First-principles data

When ZnHgSe2 [P3m1] is calculated with PBE+D3(BJ), the elastic constant C44 is 15.00 GPa, the Poisson's ratio (Hill average) is 0.356, the longitudinal speed of sound in a polycrystal is 3.361 km/s, the transverse speed of sound in a polycrystal is 1.588 km/s and the elastic Debye temperature is 179.2 K.
We ran PET-OMAD-S (machine-learned potential) on lonsdaleite Ge (at 6 gigapascals) and found that its elastic constant C44 is 37.28 GPa, its Poisson's ratio (Hill average) is 0.288, its longitudinal speed of sound in a polycrystal is 5.109 km/s, its transverse speed of sound in a polycrystal is 2.789 km/s and its elastic Debye temperature is 335.3 K. Measurements on Ge (Fd-3m) at ambient pressure find a longitudinal speed of sound of 5.41 km/s. Measurements on Ge (cubic, Fd-3m) at ambient pressure find a transverse speed of sound of 3.2 km/s. Measurements on Ge (diamond, Fd-3m) at ambient pressure find a Poisson's ratio of 0.27 (300 K) and a Debye temperature of 374 K (300 K).
When tetragonal CsO2 [I4/mmm] is calculated with LDA, the elastic constant C44 is -5.49 GPa.
We ran PBEsol on full-Heusler LuPd2Pb and found that its elastic constant C44 is 46.91 GPa, its Poisson's ratio (Hill average) is 0.389, its longitudinal speed of sound in a polycrystal is 3.422 km/s, its transverse speed of sound in a polycrystal is 1.460 km/s and its elastic Debye temperature is 184.3 K.
When wurtzite MgSe [P63mc] is calculated with PET-OMAD-S (machine-learned potential), the elastic constant C44 is 10.34 GPa, the Poisson's ratio (Hill average) is 0.393, the longitudinal speed of sound in a polycrystal is 4.409 km/s, the transverse speed of sound in a polycrystal is 1.852 km/s and the elastic Debye temperature is 210.1 K.
When Heusler ScNi2Sn is calculated with LDA, the elastic constant C44 is 84.55 GPa, the Poisson's ratio (Hill average) is 0.330, the longitudinal speed of sound in a polycrystal is 5.387 km/s, the transverse speed of sound in a polycrystal is 2.714 km/s and the elastic Debye temperature is 374.3 K.
We ran PET-OMat-S (machine-learned potential) on NiPd [I41/amd] and found that its elastic constant C44 is 80.78 GPa and its Poisson's ratio (Hill average) is 0.357.
We ran PET-OMAD-S (machine-learned potential) on CaPd2Ge2 [I4/mmm] and found that its elastic constant C44 is 33.78 GPa, its Poisson's ratio (Hill average) is 0.357, its longitudinal speed of sound in a polycrystal is 4.263 km/s, its transverse speed of sound in a polycrystal is 2.012 km/s and its elastic Debye temperature is 255.5 K. When CaPd2Ge2 (I4/mmm) is measured, the Debye temperature is 259 K (ThCr2Si2-type tetragonal, single crystal, calorimetric, low-temperature heat capacity).
When GaAlPSb [P3m1] is calculated with PET-OMAD-S (machine-learned potential), the elastic constant C44 is 26.24 GPa, the Poisson's ratio (Hill average) is 0.284, the Vickers hardness (empirical estimate) is 4.808 GPa, the longitudinal speed of sound in a polycrystal is 4.961 km/s, the transverse speed of sound in a polycrystal is 2.724 km/s and the elastic Debye temperature is 312.9 K.
When rock-salt ScSb [Fm-3m] is calculated with PBEsol, the elastic constant C44 is 24.27 GPa, the Drude plasma energy (mean over directions) is 3.040 eV, the resistivity times mean free path, ρλ (mean over directions) is 37.28 10⁻¹⁶ Ω m², the Poisson's ratio (Hill average) is 0.274, the longitudinal speed of sound in a polycrystal is 4.679 km/s and the transverse speed of sound in a polycrystal is 2.611 km/s.
We ran PET-OMAD-S (machine-learned potential) on matlockite-type BaFCl [P4/nmm] (at 1.5 GPa) and found that its elastic constant C44 is 19.79 GPa, its Poisson's ratio (Hill average) is 0.328, its longitudinal speed of sound in a polycrystal is 4.066 km/s, its transverse speed of sound in a polycrystal is 2.055 km/s and its elastic Debye temperature is 244.9 K. As measured, BaFCl (P4/nmm) at ambient pressure has a C44 of 20.4 GPa (sound velocities).
We ran PBEsol on half-Heusler HfNiSi and found that its elastic constant C44 is 94.63 GPa, its Poisson's ratio (Hill average) is 0.262, its longitudinal speed of sound in a polycrystal is 5.596 km/s, its transverse speed of sound in a polycrystal is 3.177 km/s and its elastic Debye temperature is 420.9 K.
When NaCl-type NaI (at 2 gigapascals) is calculated with PBE, the elastic constant C44 is 7.53 GPa, the Poisson's ratio (Hill average) is 0.300, the longitudinal speed of sound in a polycrystal is 3.135 km/s, the transverse speed of sound in a polycrystal is 1.676 km/s and the elastic Debye temperature is 176.6 K. Measurements on NaI (Fm-3m) at ambient pressure find a longitudinal speed of sound of 2.72 km/s (298 K). Measurements on NaI (NaCl structure, Fm-3m) at ambient pressure find a transverse speed of sound of 1.518 km/s (polycrystal, derived from elastic constants and density, VRH average). Measurements on NaI (cubic, Fm-3m) at ambient pressure find a C44 of 7.33 GPa (single crystal) and a Poisson's ratio of 0.27 (polycrystal, 293 K). Measurements on NaI (rock salt, Fm-3m) at ambient pressure find a Debye temperature of 156.1 K (from elastic constants).
We ran PET-OMat-S (machine-learned potential) on TiNbCN [P3m1] and found that its elastic constant C44 is 52.34 GPa, its Poisson's ratio (Hill average) is 0.310, its longitudinal speed of sound in a polycrystal is 7.888 km/s, its transverse speed of sound in a polycrystal is 4.137 km/s and its elastic Debye temperature is 621.3 K. Experiment gives TiNbCN (alloy, Fm-3m) a Poisson's ratio of 0.22 (sound velocity).
When xenotime-type LuPO4 is calculated with PET-OMAD-S (machine-learned potential), the elastic constant C44 is 51.41 GPa, the Poisson's ratio (Hill average) is 0.253, the longitudinal speed of sound in a polycrystal is 5.709 km/s, the transverse speed of sound in a polycrystal is 3.283 km/s and the elastic Debye temperature is 477.9 K. In experiments on it, the C44 is 84.6 GPa (Brillouin scattering), the Poisson's ratio is 0.31 (Hill average of elastic constants measured by Brillouin scattering), the longitudinal speed of sound is 6.396 km/s (single crystal, Hill average of earlier measured single-crystal elastic constants), the transverse speed of sound is 3.351 km/s (single crystal, Hill average of earlier measured single-crystal elastic constants) and the Debye temperature is 495 K (as a Hill average, from the elastic constants).
We ran PBEsol on tetragonal SrMoO4 and found that its elastic constant C44 is 33.73 GPa, its Poisson's ratio (Hill average) is 0.298, its longitudinal speed of sound in a polycrystal is 4.957 km/s, its transverse speed of sound in a polycrystal is 2.660 km/s and its elastic Debye temperature is 363.4 K. As measured, SrMoO4 (I41/a) has a C44 of 34.9 GPa (ultrasound velocities), a Poisson's ratio of 0.3, a longitudinal speed of sound of 5.079 km/s (Hill average from single-crystal elastic constants, ultrasonic pulse), a transverse speed of sound of 2.83 km/s (298 K, Hill average from single-crystal elastic constants, ultrasonic pulse) and a Debye temperature of 252 K (scheelite, from elastic constants).
We ran PET-OMAD-S (machine-learned potential) on hcp Sr and found that its elastic constant C44 is 5.99 GPa, its Poisson's ratio (Hill average) is 0.276, its longitudinal speed of sound in a polycrystal is 2.675 km/s, its transverse speed of sound in a polycrystal is 1.489 km/s and its elastic Debye temperature is 132.2 K. In experiments on Sr (Fm-3m), the Poisson's ratio is 0.284 and the transverse speed of sound is 1.52 km/s. In experiments on Sr (phase not stated), the Debye temperature is 147 K (low temperature limit). In experiments on Sr (α (Cu type, fcc), Fm-3m), the longitudinal speed of sound is 2780 m/s.
When Au [Fm-3m] is calculated with PBEsol, the elastic constant C44 is 35.86 GPa, the Poisson's ratio (Hill average) is 0.434, the longitudinal speed of sound in a polycrystal is 3.293 km/s, the transverse speed of sound in a polycrystal is 1.123 km/s and the elastic Debye temperature is 148.0 K. In experiments on it, the C44 is 42.4 GPa (cubic, single crystal, 298 K, adiabatic), the Poisson's ratio is 0.424 (fcc (A1)), the longitudinal speed of sound is 3240 m/s (293 K, hard drawn), the transverse speed of sound is 1.2 km/s (polycrystal, 295 K) and the Debye temperature is 162 K (0 K, from elastic constants).
We ran PET-MAD-S 1.6 (machine-learned potential) on HfSiC2 [P-4m2] and found that its elastic constant C44 is 63.43 GPa, its Poisson's ratio (Hill average) is 0.338, its longitudinal speed of sound in a polycrystal is 5.826 km/s, its transverse speed of sound in a polycrystal is 2.882 km/s and its elastic Debye temperature is 411.2 K.
When B2 MgAu [Pm-3m] is calculated with optB88-vdW, the elastic constant C44 is 48.02 GPa, the Drude plasma energy (mean over directions) is 8.780 eV, the resistivity times mean free path, ρλ (mean over directions) is 8.793 10⁻¹⁶ Ω m², the Poisson's ratio (Hill average) is 0.339, the longitudinal speed of sound in a polycrystal is 3.516 km/s and the transverse speed of sound in a polycrystal is 1.735 km/s.
When AgGaTe2 [I-42d] is calculated with PET-OMAD-S (machine-learned potential), the elastic constant C44 is 23.29 GPa, the Poisson's ratio (Hill average) is 0.333, the longitudinal speed of sound in a polycrystal is 3.398 km/s, the transverse speed of sound in a polycrystal is 1.701 km/s and the elastic Debye temperature is 182.8 K. In the lab, it shows a longitudinal speed of sound of 2.99 km/s and a Debye temperature of 212 K (chalcopyrite).
We ran LDA on B2 MgTl and found that its elastic constant C44 is 9.23 GPa, its Poisson's ratio (Hill average) is 0.435, its longitudinal speed of sound in a polycrystal is 2.503 km/s, its transverse speed of sound in a polycrystal is 0.847 km/s and its elastic Debye temperature is 101.1 K.
When ZnAl2Te4 [I-4] is calculated with PBEsol, the elastic constant C44 is 28.73 GPa, the Poisson's ratio (Hill average) is 0.247, the longitudinal speed of sound in a polycrystal is 3.536 km/s, the transverse speed of sound in a polycrystal is 2.048 km/s and the elastic Debye temperature is 217.9 K.
We ran PBEsol on wulfenite (PbMoO4) [I41/a] and found that its elastic constant C44 is 25.92 GPa, its highest zone-centre vibration of the computed cell is 860.1 cm⁻¹, its Poisson's ratio (Hill average) is 0.341, its longitudinal speed of sound in a polycrystal is 3.990 km/s, its transverse speed of sound in a polycrystal is 1.959 km/s and its elastic Debye temperature is 267.4 K. In the lab, it shows a C44 of 26.4 GPa (single crystal, 293 K), a Poisson's ratio of 0.35, a longitudinal speed of sound of 3.7 km/s (scheelite type, single crystal), a transverse speed of sound of 1.876 km/s (298 K, Hill average from single-crystal elastic constants, ultrasonic pulse) and a Debye temperature of 190 K (scheelite, from elastic constants).